First-principles data

MnCoB2 (Pmn21), -0.8% uniaxial strain along [100] | PBE | lattice parameter along the a axis 2.997 Å | unit cell dimension b 5.329 Å | c 4.018 Å | density 7.013 g/cc | mean nearest-neighbour distance 1.965 Å | minimum distance from Mn to its nearest neighbors 2.137 Å
Nb (Fm-3m) | AM05 | atomic volume 18.0 Å³/atom; vs measured: Nb (Im-3m): volume = 17.98 Å³/atom (diffraction)
monoclinic PtPd2NiSi4 (Pm, no. 6) | PBEsol | atomic volume 14.0 Å³/atom
cubic Ti (titanium) (Fm-3m, no. 225) | r2SCAN | atomic volume 17.4 Å³/atom; vs measured: Ti (P63/mmc): volume = 17.66 Å³/atom (diffraction)
CsCl-type MgTl | PBEsol | near-Fermi-level density of states (DOS, window half-width ≈ 0.2 eV) 0.372 states/eV per atom | mean carrier speed at the Fermi energy 13.42 10⁵ m/s | intraband plasma frequency ωp (isotropic average) 9.176 eV | ρ0λ averaged over transport directions 8.481 10⁻¹⁶ Ω m²
pyrite-type CdS2 (Pa-3, no. 205), +3% [111] uniaxial strain, lateral dimensions fixed | PBEsol (remark: doubtful) | εs 15.3
tetragonal RbCsMg2F6 (P4/mmm, no. 123) | PET-MAD-S 1.6 (machine-learned potential) | isotropic shear modulus μ (Hill approximation) 44.71 GPa | isotropic Young's modulus in the Voigt–Reuss–Hill (VRH) scheme 111.6 GPa | elastic modulus C11 121.7 GPa | elastic modulus C12 51.76 GPa | elastic modulus C13 49.96 GPa | elastic modulus C33 118.6 GPa
Ba2ZrTiO6 (P4mm), -3% biaxial strain in the (001) plane | B3LYP | calculated VBM–CBM gap 4.51 eV; vs measured: unstrained Ba2ZrTiO6 (alloy, Pm-3m): band gap = 3.3 eV (diffuse reflectance)
PtCuAl4 (Cmmm), at 9 GPa | EAM (force field) | atomic volume 15.7 Å³/atom
cuprite (red copper oxide) | PET-OMat-S (machine-learned potential) | elastic modulus C11 100.0 GPa | elastic modulus C12 111.0 GPa | elastic modulus C44 4.27 GPa; vs measured: C11 = 126.1 GPa (cuprite, 293 K), C12 = 105 GPa, C44 = 13.6 GPa (cuprite, 293 K)
monoclinic Mn3ZnSSe3 (Pm, no. 6) | PBE | formation enthalpy -0.45 eV atom⁻¹
orthorhombic MoCr3O8 (Cmmm, no. 65), pressurized to 3 GPa | PBEsol | calculated VBM–CBM gap 0.00 eV
orthorhombic ZrTaNb2N4 (Pmm2, no. 25), -2% equibiaxial strain in (001) | r2SCAN | atomic volume 10.7 Å³/atom
1T-platinum(IV) selenide | r²SCAN+rVV10 (remark: without LO-TO splitting) | highest Γ-point phonon frequency 227 cm^-1
MgFe2O4 (I41/amd), +2.4% biaxial strain in the (100) plane | PBEsol | calculated VBM–CBM gap 0.00 eV
tetragonal Cu3Pd3Sb2 (I-4m2, no. 119) | PBEsol | formation enthalpy -0.22 eV atom⁻¹
WSiC2 (P63mc), +1.5% biaxial strain in the (0001) plane | PET-OMat-S (machine-learned potential) | atomic volume 12.0 Å³/atom
WMoSe4, sheet | PBEsol (remark: without LO-TO splitting) | highest Γ-point phonon frequency 344 cm^-1
cubic Co2VSi (Fm-3m, no. 225), at the lattice parameters of Co2FeSi | PBEsol | net spin moment 0.67 Bohr magnetons per atom
orthorhombic Au2In (Amm2, no. 38), +3% equibiaxial strain in (001) | PBE | atomic volume 20.2 Å³/atom
HfSnSe4, ultrathin sheet | PBEsol | work function 5.80 eV
monoclinic Ge11Sn (Cm, no. 8) | r2SCAN | density 5.331 g/cc | mean nearest-neighbour distance 2.469 Å | lattice parameter along the a axis 17.73 Å | unit cell dimension b 4.068 Å | c 8.143 Å | ∠(a, c) of the conventional cell 103.3 deg
cubic CoAuCuIn (F-43m, no. 216), -3.6% equibiaxial strain in (110) | LDA (remark: doubtful) | mean in-plane normal stress in the tension-positive convention -12.92 GPa
orthorhombic ZrNb3Si4 (Pmm2, no. 25) | MS2 | near-Fermi-level density of states (DOS, window half-width ≈ 0.2 eV) 0.492 states/eV per atom